Simulation summary

Pd3MgO6 (space group Cmmm)
functional: r2SCAN+rVV10
calculated widest gap in the density of states around EF: 0.521 eV
calculated highest occupied to lowest unoccupied eigenvalue gap: 0.521 eV

NbLi2O3 (space group C2/m)
functional: TASK
calculated widest gap in the density of states around EF: 2.582 eV
calculated highest occupied to lowest unoccupied eigenvalue gap: 1.029 eV

Al8P2As3Sb3 (space group Cm), substitutional S on the Sb site (SSb) (site 3 of 3), 1 in 6
functional: rev-vdW-DF2
calculated widest gap in the density of states around EF: 0.535 eV
calculated highest occupied to lowest unoccupied eigenvalue gap: 0.000 eV

TiSi5C6 (space group R3)
functional: LDA
calculated widest gap in the density of states around EF: 1.522 eV
calculated highest occupied to lowest unoccupied eigenvalue gap: 1.522 eV

ZnLu2O4 (space group C2/m), neutral O vacancy (VO) (site 2 of 4), 28-atom cell
functional: HSE
calculated widest gap in the density of states around EF: 2.759 eV
calculated highest occupied to lowest unoccupied eigenvalue gap: 2.759 eV

In2YKBr6 (space group R3), neutral antisite Y on the In sublattice (YIn) (site 2 of 2), 30-atom cell
functional: DD-PBE0
calculated widest gap in the density of states around EF: 2.166 eV
calculated highest occupied to lowest unoccupied eigenvalue gap: 1.484 eV
net spin magnetic moment per cell: 2 Bohr magnetons
largest local spin magnetic moment μ_spin: 0.582 Bohr magnetons

ordered Sn0.125Si0.375Ge0.5 (space group Fmm2)
functional: DD-RSH-CAM
calculated widest gap in the density of states around EF: 0.854 eV
calculated highest occupied to lowest unoccupied eigenvalue gap: 0.854 eV

La2SrO4 (space group Cmcm)
functional: optPBE-vdW
calculated widest gap in the density of states around EF: 2.803 eV
calculated highest occupied to lowest unoccupied eigenvalue gap: 2.803 eV

MoOCl3 (space group P21/c), Ta substituting for Mo, 1 in 8
functional: HSE
calculated widest gap in the density of states around EF: 2.574 eV
calculated highest occupied to lowest unoccupied eigenvalue gap: 2.574 eV
net spin magnetic moment per cell: 7 Bohr magnetons
largest local spin magnetic moment μ_spin: 0.470 Bohr magnetons

MnHg7S8 (space group Fmm2), close pair
functional: HSE
calculated widest gap in the density of states around EF: 0.517 eV
calculated highest occupied to lowest unoccupied eigenvalue gap: 0.517 eV
net spin magnetic moment per cell: 10 Bohr magnetons
largest local spin magnetic moment μ_spin: 4.447 Bohr magnetons

Zn7MgS4Se4 (space group Cm)
functional: HSE
calculated widest gap in the density of states around EF: 2.765 eV
calculated highest occupied to lowest unoccupied eigenvalue gap: 2.765 eV

Zr2HfS3Se3, ultrathin sheet
functional: HSEsol
calculated widest gap in the density of states around EF: 1.507 eV
calculated highest occupied to lowest unoccupied eigenvalue gap: 1.507 eV

α-Zn3P2 (space group P42/nmc)
functional: r2SCANh
calculated widest gap in the density of states around EF: 1.230 eV
calculated highest occupied to lowest unoccupied eigenvalue gap: 1.230 eV
observed: band gap = 1.5 eV (tetragonal, direct)

TaSrNO2 (space group I4cm)
functional: LDA
calculated widest gap in the density of states around EF: 1.249 eV
calculated highest occupied to lowest unoccupied eigenvalue gap: 1.249 eV
observed: TaSrNO2 (tetragonal perovskite, I4/mcm): band gap = 2.1 eV (powder, diffuse reflectance)

HfV2O7 (space group Pa-3), Sc substituting for Hf, 1 in 4
functional: r2SCAN+rVV10
calculated widest gap in the density of states around EF: 2.970 eV
calculated highest occupied to lowest unoccupied eigenvalue gap: 0.000 eV

Ga2Al9InP6Sb6 (space group P1), close pair
functional: HISS
calculated widest gap in the density of states around EF: 1.240 eV
calculated highest occupied to lowest unoccupied eigenvalue gap: 1.240 eV

CoSb2-type IrN2, substitutional Ta on the Ir site (TaIr), 1 in 12
functional: rev-vdW-DF2
calculated widest gap in the density of states around EF: 0.218 eV
calculated highest occupied to lowest unoccupied eigenvalue gap: 0.218 eV

Al6PAs3Sb2 (space group Pm), substitutional Sn on the Al site (SnAl) (site 2 of 6), 8.33% Sn
functional: r²SCAN
calculated widest gap in the density of states around EF: 0.704 eV
calculated highest occupied to lowest unoccupied eigenvalue gap: 0.000 eV

AgScCs2F6 (space group Fm-3m), neutral Ag vacancy (VAg), 40-atom cell
functional: HSE
calculated widest gap in the density of states around EF: 5.602 eV
calculated highest occupied to lowest unoccupied eigenvalue gap: 0.000 eV
net spin magnetic moment per cell: 1 Bohr magnetons
largest local spin magnetic moment μ_spin: 0.248 Bohr magnetons

orthorhombic MoO3, substitutional Ge on the Mo site (GeMo), 12.5% Ge
functional: HSE
calculated widest gap in the density of states around EF: 1.869 eV
calculated highest occupied to lowest unoccupied eigenvalue gap: 1.869 eV
net spin magnetic moment per cell: 2 Bohr magnetons
largest local spin magnetic moment μ_spin: 0.864 Bohr magnetons
observed: undoped MoO3 (Pnma): optical gap = 3.1 eV (commercial sample, approximate, optical absorption edge)

Sr4N2BrI (space group R-3m), neutral Sr vacancy (VSr) (site 1 of 2), 32-atom cell
functional: HSE
calculated widest gap in the density of states around EF: 1.297 eV
calculated highest occupied to lowest unoccupied eigenvalue gap: 0.099 eV
net spin magnetic moment per cell: 2 Bohr magnetons
largest local spin magnetic moment μ_spin: 0.632 Bohr magnetons

SnPtS3Se (space group C2/m), neutral Pt-on-Sn antisite (next to 4 S and 2 Se), 48-atom cell
functional: GW (G0W0 from PBEsol)
calculated widest gap in the density of states around EF: 1.430 eV
calculated highest occupied to lowest unoccupied eigenvalue gap: 1.430 eV

HgZn3Se4 (space group P3m1), neutral Se vacancy (site 2 of 4), 32-atom cell
functional: GGA-PBEsol
calculated widest gap in the density of states around EF: 0.527 eV
calculated highest occupied to lowest unoccupied eigenvalue gap: 0.527 eV

SrLi2AsH (space group Cmcm), neutral H vacancy (VH), 40-atom cell
functional: MS-B86bl
calculated widest gap in the density of states around EF: 1.086 eV
calculated highest occupied to lowest unoccupied eigenvalue gap: 1.086 eV